Calculated properties

r2SCAN+rVV10 run on Rb2SnO2 [P-1] finished: atomic volume = 24 Å³/atom [experiment: Rb2SnO2 (P212121): volume 24.10 Å³/atom (diffraction)]
DFT (r2SCAN) run on cubic BaSnO3 [Pm-3m] finished: atomic volume = 14 Å³/atom [experiment: volume 13.87 Å³/atom (diffraction)]
DFT (r2SCAN) run on karrooite (MgTi2O5) finished: atomic volume = 11 Å³/atom [experiment: volume 11.37 Å³/atom (diffraction)]
DFT (r2SCAN) run on AcPd2B [P6222] finished: atomic volume = 19 Å³/atom
DFT (r2SCAN) run on ordered Mg0.5Zn0.5O [P3m1] finished: atomic volume = 12 Å³/atom
DFT (r2SCAN) run on Heusler Co2TiAl [Fm-3m] finished: atomic volume = 12 Å³/atom
DFT (r2SCAN) run on Ti3Nb2C4 [C2/m] finished: atomic volume = 12 Å³/atom
r2SCAN+rVV10 run on BaZr(BO3)2 [R-3c] finished: atomic volume = 13 Å³/atom [experiment: BaZr(BO3)2 (R3c): volume 13.07 Å³/atom (diffraction)]
DFT (r2SCAN) run on Zr3Tc2Zn [P-3m1] finished: atomic volume = 18 Å³/atom
r2SCAN+rVV10 run on Cu2BeI4 [I-42m] finished: atomic volume = 29 Å³/atom
DFT (r2SCAN) run on Ta2Ni3Ga [P6_3/mmc] finished: atomic volume = 13 Å³/atom
DFT (r2SCAN) run on MnCo [P4/mmm] finished: atomic volume = 12 Å³/atom
DFT (r2SCAN) run on As8S3 [R32] finished: atomic volume = 32 Å³/atom
r2SCAN+rVV10 run on Si2BP [I-42d] finished: atomic volume = 15 Å³/atom
DFT (r2SCAN) run on thortveitite-type Sc2Ge2O7 [C2/m] finished: atomic volume = 12 Å³/atom
DFT (r2SCAN) run on pyrochlore Y2Hf2O7 finished: atomic volume = 13 Å³/atom